Formula; Symmetry; Case; Functional; Remark; Result; expt.
cryolite-type sodium hexafluoroyttrate; -; -; r²SCAN; doubtful; hole mass (harmonic mean over directions) 8.579 m_e; -
MnSb; P63/mmc; at 7.5 GPa; DFT-LDA; doubtful; largest spin moment on one atom 1.981 μB; MnSb (NiAs type, P63/mmc) at ambient pressure: ordered moment = 3.3 μB (powder, for Mn, 293 K, magnetic form factor extrapolated to zero scattering vector, neutron diffraction)
W3MoSe6Te2; Pmm2; -; PBE+D3(BJ); -; bulk modulus 54 GPa; -
MgZn4O5; I-4m2; -; PET-OMat-S+D3(BJ) (machine-learned potential); -; volume 12 Å³ per atom; -
rock-salt CsCl; Fm-3m; -; WC; -; volume 41 Å³ per atom; volume = 43.24 Å³/atom (diffraction)
vanadium disulfide; -; two-dimensional (2D) nanosheet; DFT-LDA; doubtful; net moment 0.0 μB per atom; -
perovskite potassium nickel trifluoride; -; (001)-plane biaxial strain: +1.5%; MACE-MPA-0 (machine-learned potential); not the ground state; "energy relative to the unstrained cell 2.356 meV/atom; mean in-plane stress, positive in tension 1.800 GPa"; -
Sc2InN3; Immm; -1.2% uniaxial strain along [100]; HSE; -; calculated band gap 2.3 eV; -
Zr2GaS3; P-3m1; 0.5 GPa; PBE+rVV10L; -; density of states within about 0.2 eV of the Fermi level 0.294 states/eV per atom; -
LiNi3Cu3Ge; Amm2; -; MACE-MPA-0 (machine-learned potential); without LO-TO splitting; top optical phonon 417 cm⁻¹; -
h-boron nitride; P63/mmc; shear strain of +2.25% between the [1-100] and [11-20] directions; rev-vdW-DF2; -; "mean distance to the nearest neighbour 1.441 Å; shortest distance from N to its first shell of neighbours 1.441 Å; longest distance from N to its first shell of neighbours 1.458 Å"; -
ZrNbCN; P4/mmm; -0.5% biaxial strain in the (001) plane; GGA-PBEsol; -; "density of states within about 0.2 eV of the Fermi level 0.352 states/eV per atom; mean Fermi velocity 7.975 10⁵ m/s; energy relative to the unstrained cell 1.307 meV/atom; mean in-plane stress, positive in tension -3.566 GPa"; -
HfZr3O8; C2/c; -; MACE-MPA-0 (machine-learned potential); -; volume 12 Å³ per atom; -
LuGaAlN3; Imm2; -; MACE-MPA-0 (machine-learned potential); -; lowest optical phonon at the zone centre (negative if imaginary) -193.1 cm⁻¹; -
GaAl2P3; P3m1; -; PBE+D3; -; volume 21 Å³ per atom; -
orthorhombic tridymite (silica); C2221; uniaxial strain ∥ [001]: -1%; r²SCAN; -; calculated smallest direct gap 6.192 eV; unstrained SiO2 (P42/mnm): optical gap = 8.75 eV (single crystal, 290 K, optical absorption threshold)
Ca3GaN3; P4/mmm; -; MACE-MPA-0 (machine-learned potential); without LO-TO splitting; top optical phonon 766 cm⁻¹; -
SbBN2; P3m1; -; GGA-PBE; -; energy of formation 0.4 eV per atom; -
zinc-blende cadmium sulfide; -; -; GGA-PBE; -; volume 26 Å³ per atom; volume = 24.81 Å³/atom (diffraction)
B5AlN6; R3; uniaxial strain ∥ [0001]: +2%; DFT-LDA; -; volume 7 Å³ per atom; -
KYS2; R-3m; (0001)-plane biaxial strain: +3%; PET-OMat-S (machine-learned potential); -; volume 27 Å³ per atom; unstrained KYS2 (R-3m): volume = 25.54 Å³/atom (293 K, diffraction)
Ti2CN; R-3m; (0001)-plane biaxial strain: +1%; GFN1-xTB (tight binding); -; volume 10 Å³ per atom; -
Pb2CdSe3; P-3m1; -; GGA-PBE; -; "elastic constant C33 74.07 GPa; elastic constant C44 23.65 GPa; Poisson's ratio (Hill average) 0.327; longitudinal speed of sound in a polycrystal 3.196 km/s; transverse speed of sound in a polycrystal 1.622 km/s; elastic Debye temperature 178.7 K"; -
Ga4N3Cl3; -; two-dimensional (2D) nanosheet, +2% uniaxial strain along the shortest lattice vector, other dimensions fixed; PBE+D3(BJ); doubtful; ionization potential 6.5 eV; -